Calculated properties

According to DD-RSH-CAM, B_Al in AlSb (1 in 27) has a calculated largest energy gap near the Fermi level of 1.392 eV and a calculated energy separation between the highest filled and lowest empty states of 1.392 eV. Experiment gives undoped AlSb (F-43m) a band gap of 1.68 eV (27 K).
According to HSE06 hybrid DFT, Ga_Zn (site 1 of 3) in MgO6Zn5 (space group #115) (1 in 20) has a calculated largest energy gap near the Fermi level of 2.255 eV and a calculated energy separation between the highest filled and lowest empty states of 0.000 eV.
At the HSE06 hybrid DFT level, As substituting for Se in NaSe (space group P63/mmc) (1 in 16) shows a calculated largest energy gap near the Fermi level of 0.445 eV, a calculated energy separation between the highest filled and lowest empty states of 0.000 eV, a total spin moment m_s of the cell of 1 μB and a largest local spin magnetic moment μ_spin of 0.312 μB.
According to LDA+U, O4TiV (space group #2) has a calculated largest energy gap near the Fermi level of 1.139 eV and a calculated energy separation between the highest filled and lowest empty states of 1.029 eV.